Computed values

At the HSE06 level, Mo₂NO₅Sr₂ (#123) shows an electronic DOS in a window of about ±0.2 eV centered on the Fermi energy of 0.188 states/eV per atom.

According to HSE06, SrAl2O4 (P21) has a calculated smallest direct gap of 6.047 eV. In experiments on SrAl2O4 (P21), the band gap is 6.5 eV.

At the PET-OMat-S (machine-learned potential) level, CuSn₄ (#152) shows a heat of formation of 0.03 eV atom⁻¹.

According to HSE06, HfOSe (#129) (under biaxial strain of -1.5% in the (110) plane) has a calculated smallest direct gap of 1.495 eV, an E(ε) − E(0) of 6.728 meV/atom and a ⟨σ_∥⟩ (tension positive) of -5.022 GPa.

According to HSE06, Ba₂MgS₃ (#164) has a volume per atom of 27.1 Å³ per atom.

According to r2SCAN, SrIn2O4 (Ama2) (-0.75% biaxial strain in the (001) plane) has a lattice parameter along the a axis of 8.881 Å, a unit-cell parameter b of 9.316 Å, a lattice constant c of 5.897 Å, a crystal density of 5.191 g cm⁻³, a mean distance to the closest neighbouring atom of 2.095 Å and a minimum distance from In to its nearest neighbors of 2.027 Å.

At the SG4 level, CaPb₂Te₃ (#15) (remark: doubtful: it includes the strain energy of another functional's geometry) shows a heat of formation of -0.74 eV atom⁻¹.

At the r2SCAN level, N₄Sc₂TaZr (#10) (under uniaxial strain of +0.75% in the [001] direction) shows a volume per atom of 11.3 Å³ per atom.

According to PBEsol, CrN₄RuTi₂ (#187) has a volume per atom of 9.1 Å³ per atom.

At the PBEsol level, B2 AlFe (under uniaxial strain of -2% in the [110] direction) shows a calculated bandgap energy of 0.00 eV. As measured, unstrained AlFe (Pm-3m) has a band gap of 0 eV (metallic, no gap).

At the r2SCAN-L level, CO2-III (Cmce) (+2.4% uniaxial strain along [100], other dimensions held) shows a conduction-band effective mass of 0.74 m_0.

According to LDA, Ag₂CaS₂ (#164) has a conduction-band effective mass of 0.13 m_0.

At the HSE06+D3(BJ) level, Al2GaPAs2 (Imm2) (+2.25% shear strain between [100] and [001]) shows a calculated smallest direct gap of 2.433 eV.

At the PBEsol level, Au3Cu (Pm-3m) (+1% biaxial strain in the (111) plane) shows a ⟨σ_∥⟩ (tension positive) of 1.480 GPa.

At the LDA level, Al₄Cu₅ (#139) (under uniaxial strain of -3% in the [100] direction) shows an electronic DOS in a window of about ±0.2 eV centered on the Fermi energy of 0.314 states/eV per atom.

At the PBEsol level, CaCl₆Li₂Pb (#146) (under uniaxial strain of +1.5% in the [0001] direction) shows a conduction-band effective mass of 1.09 m_0.